Simulation summary

According to HSE06@PBE, YGaN2 (P-4m2) (-1.5% uniaxial strain along [001]) has a calculated bandgap of 1.5 eV. According to B3LYP, FeSeTe (Pmn21) ([010] axis strained by +1.5%, remaining dimensions unchanged) has a calculated bandgap of 1.7 eV. At the PBE0@PBE level, HfO8Si2Zr (I-4m2) shows a calculated bandgap of 7.6 eV. At the DFT (LDA) level, CrFePtPd (Pmm2) shows a calculated bandgap of 0.0 eV. According to DFT-PBE, C3Li2Sn2 (R3m) has a calculated bandgap of 0.0 eV. According to hybrid DFT (HSE06), O6Si2Ti (C222) (ordered, space group C222, 67% unlike pairs) has a calculated bandgap of 5.8 eV. At the DFT-PBE level, C2HfW (R-3m) (uniaxial [1-100] strain of +1%) shows a calculated bandgap of 0.0 eV. According to PW91, ordered AlAs0.5Sb0.5 (P3m1) (biaxially strained by -1% in the (0001) plane) has a calculated bandgap of 0.4 eV. According to DFT-PBEsol, AlIn5Sb6 (Cm) (constrained to the Ga5AlSb6 lattice) has a calculated bandgap of 0.4 eV. According to HSE06@PBE, ordered RuGe0.5Si0.5 (P21) (uniaxial [001] strain of -0.8%) (remark: doubtful: the step to a band edge, which was taken from another method's bands, may not hold here) has a calculated bandgap of 0.2 eV. In experiments on unstrained RuGe0.5Si0.5 (alloy, P213), the band gap is 0.2 eV (electrical transport). At the DFT (r2SCAN) level, BiCa2O6Ta (P21/c) shows a calculated bandgap of 0.3 eV. At the DFT (LDA) level, AsIn (P63/mmc) shows a calculated bandgap of 0.0 eV. In experiments on AsIn (cubic, F-43m), the band gap is 0.36 eV (300 K).